| Crystal | Space group | Case | Functional | Result | experiment |
|---|---|---|---|---|---|
| AuCuIn | F-43m | - | r2SCAN meta-GGA | density of states within about 0.2 eV of the Fermi energy 0.378 states/eV per atom | - |
| hexagonal chromium disilicide | - | - | DFT (PBEsol) | Hill-averaged shear modulus G_H 167.4 GPa; aggregate Young's modulus Y (VRH) 397.3 GPa; single-crystal elastic constant C11 434.9 GPa; single-crystal elastic constant C12 73.26 GPa; single-crystal elastic constant C13 111.8 GPa | shear modulus 153.3 GPa (single crystal), Young's modulus 347 GPa, C11 372.2 GPa (single crystal), C12 45.3 GPa (single crystal), C13 82.6 GPa (single crystal) |
| Li1 Sb1 Se1 Te1 | - | 2D sheet | revPBE+D3(BJ) | electron affinity (EA) 3.79 eV | - |
| ordered Ge0.125Si0.875 | Amm2 | at 6 gigapascals | PET-OMAD-S (machine-learned potential) | lowest q = 0 optical phonon frequency ν_opt (minus sign if imaginary) 65.98 cm^-1 | - |